{"formula": "K2TaNbO6", "sg": "Cm", "case": "Zr atom occupying a Nb lattice site, 1 of 4 replaced", "experiment": "undoped KTa0.5Nb0.5O3 (alloy): band gap 3.6 eV", "xc": "hybrid DFT (HSE06)", "theoretical widest DOS gap near the Fermi level EF [eV]": 3.347, "theoretical energy separation between the highest filled and lowest empty states [eV]": 0.000, "maximum local spin moment [μ_B]": 0.059}
{"formula": "copper zinc tin sulphide", "sg": "I-4", "case": "P atom occupying a Zn lattice site, 1 of 4 replaced", "xc": "hybrid DFT (HSE06)", "theoretical widest DOS gap near the Fermi level EF [eV]": 0.642, "theoretical energy separation between the highest filled and lowest empty states [eV]": 0.000}
{"formula": "BiTaO4", "sg": "P-1", "experiment": "band gap 3.06 eV (powder, UV-vis diffuse reflectance)", "xc": "HISS", "theoretical widest DOS gap near the Fermi level EF [eV]": 4.846, "theoretical energy separation between the highest filled and lowest empty states [eV]": 4.846}
{"formula": "Na2GeHfSe4", "sg": "P2/m", "xc": "DFT (r2SCAN)", "theoretical widest DOS gap near the Fermi level EF [eV]": 0.539, "theoretical energy separation between the highest filled and lowest empty states [eV]": 0.539}